Calculated properties

- La<sub>4</sub>Si<sub>2</sub>O (I4/mmm, no. 139): MACE-MPA-0 (machine-learned potential) average volume per atom 26.5 A^3/atom
- C<sub>10</sub>H<sub>8</sub>I<sub>2</sub>N<sub>2</sub>Pt (C2/c, no. 15): r2SCAN+D3(BJ) average volume per atom 12.8 A^3/atom; vs experiment: volume 13.24 Å³/atom (295 K, diffraction)
- ordered Ta<sub>1.5</sub>Nb<sub>1.5</sub>W (Imm2, no. 44): PET-OMat-S (machine-learned potential) average volume per atom 17.7 A^3/atom
- SnPt<sub>2</sub>SSe<sub>5</sub> (P3m1, no. 156): r2SCAN+D3(BJ) average volume per atom 22.3 A^3/atom
- Pb<sub>3</sub>ZrTiRuO<sub>9</sub> (Amm2, no. 38), ε<sub>biax</sub> = -1.2% in the (100) plane: MACE-MPA-0 (machine-learned potential) average volume per atom 13.5 A^3/atom
- CsRbNiC2 (P-6m2): HISS+SOC average volume per atom 25.6 A^3/atom
- ScCoGa<sub>5</sub> (P4/mmm, no. 123): r2SCAN+rVV10 average volume per atom 15.6 A^3/atom
- Pd3In2Sn3 (R-3m), at 10 GPa: r2SCAN average volume per atom 18.6 A^3/atom
- wolfram (W) (Fd-3m, no. 227): r2SCAN average volume per atom 16.6 A^3/atom; vs experiment: W (Im-3m): volume 15.85 Å³/atom (298 K, diffraction)
- hexagonal close-packed aluminium, under uniaxial strain of -1.6% in the [0001] direction: r2SCAN (remark: doubtful: the k-mesh, or the interpolation on it, may be too coarse) average volume per atom 15.8 A^3/atom; vs experiment: unstrained Al (Fm-3m): volume 16.60 Å³/atom (diffraction)
- GeH<sub>2</sub>ClI (Pna2<sub>1</sub>, no. 33): r2SCAN+D3(BJ) average volume per atom 23.9 A^3/atom
- Ir<sub>3</sub>SiO<sub>8</sub> (Immm, no. 71): r2SCAN+rVV10 average volume per atom 9.9 A^3/atom
- ordered Na<sub>0.8</sub>K<sub>0.2</sub>I (R-3m, no. 166): r2SCAN average volume per atom 35.6 A^3/atom
- tetragonal silver indium disulfide, ε<sub>biax</sub> = +1.5% in the (001) plane: r2SCAN average volume per atom 24.7 A^3/atom; vs experiment: unstrained AgInS2 (I-42d): volume 24.16 Å³/atom (diffraction)
- AgCu2Sn4 (R-3m): PBEsol average volume per atom 20.9 A^3/atom
- CoPtNi<sub>2</sub>Ag<sub>4</sub> (I4mm, no. 107): PET-OMat-S (machine-learned potential) average volume per atom 14.9 A^3/atom
- Ta7V (Pmmm), -0.8% biaxial strain in the (100) plane: PBEsol average volume per atom 17.1 A^3/atom
- InGaSSe (R3m): CHGNet 0.3.0+D3(BJ) (machine-learned potential) average volume per atom 24.6 A^3/atom
- In6AlAsP2Sb4 (Cm): r2SCAN average volume per atom 30.3 A^3/atom
- CoPt<sub>2</sub>Cu<sub>3</sub> (Pmmm, no. 47): r2SCAN average volume per atom 12.8 A^3/atom
- MnAu<sub>6</sub>Ag<sub>2</sub> (C2/m, no. 12), ε<sub>biax</sub> = +1.2% in the (100) plane: PET-OMat-S (machine-learned potential) average volume per atom 17.7 A^3/atom
- TaPb<sub>2</sub> (Fddd, no. 70): r2SCAN average volume per atom 24.2 A^3/atom
- CaMgAuSi<sub>2</sub> (I-4m2, no. 119): r2SCAN-L average volume per atom 19.3 A^3/atom
- SrGe<sub>2</sub>Sb<sub>2</sub> (R-3m, no. 166): MACE-MPA-0 (machine-learned potential) average volume per atom 29.4 A^3/atom
- Pb<sub>3</sub>CdS<sub>2</sub>Se<sub>2</sub> (R3m, no. 160), ε<sub>biax</sub> = -0.75% in the (11-20) plane: HSE06 average volume per atom 26.0 A^3/atom
- Ba<sub>4</sub>CdO<sub>5</sub> (I4/m, no. 87): r2SCAN average volume per atom 19.5 A^3/atom
- In<sub>2</sub>MnZnF<sub>6</sub> (Fm-3m, no. 225), under uniaxial strain of -2% in the [110] direction: PBEsol average volume per atom 14.3 A^3/atom
- dipotassium hexabromoplatinate (K<sub>2</sub>PtBr<sub>6</sub>) (P4/mnc, no. 128), ε<sub>biax</sub> = +0.75% in the (001) plane: PBEsol average volume per atom 29.9 A^3/atom; vs experiment: unstrained K2PtBr6 (Fm-3m): volume 30.80 Å³/atom (diffraction)
- CdGa<sub>4</sub>Bi<sub>4</sub>Se (R3m, no. 160), 2 GPa: PET-OMat-S (machine-learned potential) average volume per atom 31.5 A^3/atom
- In<sub>2</sub>PbMgCl<sub>6</sub> (R-3, no. 148): MACE-MPA-0 (machine-learned potential) average volume per atom 30.3 A^3/atom
- Nb2SeS (Pmm2), Pmm2 order with 25% unlike pairs: SevenNet-l3i5 (machine-learned potential) average volume per atom 17.4 A^3/atom
- SnNS<sub>3</sub> (R-3, no. 148), under uniaxial strain of -3.6% in the [11-20] direction: r2SCAN+rVV10 average volume per atom 19.9 A^3/atom